DFT results

A (10-10)-oriented surface of α-zirconium (t_film = 8.3 Å) was studied in EAM (force field), where its surface energy equals 1.54 J/m². In experiments on Zr (α (hcp), P63/mmc), the mean surface energy is 1.9 J/m².
A (110)-oriented surface of CsCl-type FeCo (t_film = 11.9 Å) was studied in MACE-MPA-0 (machine-learned potential), where its surface energy equals 2.43 J/m².
A neutral Ge vacancy in In2Ge2O7 (Fd-3m) (44-atom cell) was studied in r2SCAN+D3(BJ), where its total magnetic moment per cell equals 4 μB and its maximum site-projected spin moment equals 0.575 μB.
TaTiSi4 (F222) was studied in DFT (r2SCAN) (remark: doubtful: it includes the strain energy of another functional's geometry), where its formation energy per atom equals -0.50 eV atom⁻¹.
GaAlP2 (P3m1) was studied in DFT (PBE), where its V/N equals 20.9 A^3/atom.
Within DFT (PBEsol), a slab cut parallel to the (001) plane of cobalt monosilicide (CoSi) (thickness ≈ 9 Å) is found to have a lattice constant a of 4.385 Å, a cell parameter along the b axis of 4.385 Å, an average nearest-neighbor distance of 2.287 Å and a thickness excluding van der Waals radii of 7.285 Å.
A sheet of Al2PCl (Pmn21) (2 layers) was studied in PBE+D3(BJ), where its VBM depth below vacuum equals 6.07 eV.
Chlorine substituting for tellurium (site 3 of 3) in PtSnS2Te2 (Cm) (1/8 substitution) was studied in DFT (PBEsol), where its lattice constant a equals 13.01 Å, its cell parameter along the b axis equals 7.622 Å, its unit-cell parameter c equals 7.703 Å, its mean dopant-site bond length (CN = 3) equals 2.745 Å and its relative change in volume per atom equals -1.174 %.
A neutral molybdenum-site vacancy in AlMoNbC (P-6m2) (32 atoms/cell) was studied in LAK, where its average DOS within approximately ±0.4 eV of the Fermi level equals 0.368 states/eV per atom.
Within DFT (PBEsol), a (11-20)-oriented surface of NiPd (P-6m2) (t_film = 6.6 Å) is found to have an electron work function of 4.68 eV.
Within DFT (PBEsol), a (001)-oriented surface of FeB-type titanium monosilicide (Pnma) (t_film = 9.9 Å) is found to have an average nearest-neighbor distance of 2.449 Å, a slab thickness between the outermost nuclei of 9.116 Å and a min. internuclear distance of 2.367 Å.
A neutral carbon-site vacancy in aluminum monoxycarbide (Al2CO) (P-6m2) (32 atoms/cell) was studied in DFT (LDA) (remark: doubtful), where its total magnetic moment per cell equals 0.449 μB and its maximum site-projected spin moment equals 0.045 μB.
The neutral selenium self-interstitial in SnSSe (P21/m) (biaxial ε∥ = +1.6% in (100) ({0001} in hexagonal indices), 24 atoms/cell, μi from the pure elements) was studied in PBE+D3(BJ), where its formation energy equals 1.17 eV.
A (110)-oriented surface of Mo6C5 (C2/m) (t_film = 4.4 Å) was studied in MACE-MPA-0 (machine-learned potential), where its surface energy equals 2.32 J/m².
Within DFT (PBEsol), a neutral Si vacancy (next to 2 Co and 2 Ni) in CoNi2Si6 (Immm) (36-atom cell) is found to have an average DOS within approximately ±0.4 eV of the Fermi level of 0.222 states/eV per atom.
Within r2SCAN+rVV10, a neutral iron vacancy in α-iron (supercell size: 32 atoms, reference: pure elements) (remark: doubtful: it includes the strain energy of another functional's geometry) is found to have a formation energy of 1.97 eV. In the lab, Fe (bcc, Im-3m) shows a vacancy formation energy of 1.54 eV (paramagnetic).
Within rSCAN, VTa4C5 (R-3m) is found to have an average DOS within approximately ±0.4 eV of the Fermi level of 0.369 states/eV per atom.
Within revTPSS, a (010)-oriented surface of aluminium tantalate (AlTaO4) (C2/c) (t_film = 15.0 Å) (remark: doubtful: it includes the strain energy of another functional's geometry) is found to have a surface energy of 1.80 J/m².
Within PET-OMAD-S (machine-learned potential), Pt4AlTlP3I3 (P3m1) is found to have a V/N of 21.2 A^3/atom.
Within DFT (r2SCAN), a (11-20)-oriented surface of In5As2Sb3 (R3m) (t_film = 4.5 Å) is found to have a computed VBM–CBM gap of 1.48 eV. In experiments on bulk InAs0.4Sb0.6 (alloy, F-43m), the optical gap is 0.1 eV (298 K, approximate composition of gap minimum; may be raised by Moss-Burstein shift, optical absorption).
Within MACE-MPA-0+D3(BJ) (machine-learned potential), yttrium tantalate (YTaO4) (P21) is found to have a formation energy per atom of -3.41 eV atom⁻¹. In experiments on YTaO4 (M' monoclinic, P2/c), the formation enthalpy is -2067 kJ/mol (powder, 298 K, oxide melt solution calorimetry with literature oxide enthalpies).
Within hybrid DFT (HSE06), lead substituting for gallium in Al2ScGa3N6 (P31m) (16.7% Pb doping) is found to have a computed widest gap in the density of states around EF of 1.163 eV, a computed HOMO-LUMO gap of 0.502 eV, a total magnetic moment per cell of 0.996 μB and a maximum site-projected spin moment of 0.169 μB.
Within DFT (LDA), phosphorus substituting for carbon in vanadium aluminum carbide MAX phase (P63/mmc) (1/8 substitution) (remark: doubtful: it includes the strain energy of another functional's geometry) is found to have a substitution energy of 1.95 eV.
Within PET-MAD-S 1.6+D3(BJ) (machine-learned potential), silver substituting for copper in sodium cuprate(III) (NaCuO2) (C2/m) (1/6 substitution) is found to have a substitution energy of 1.54 eV.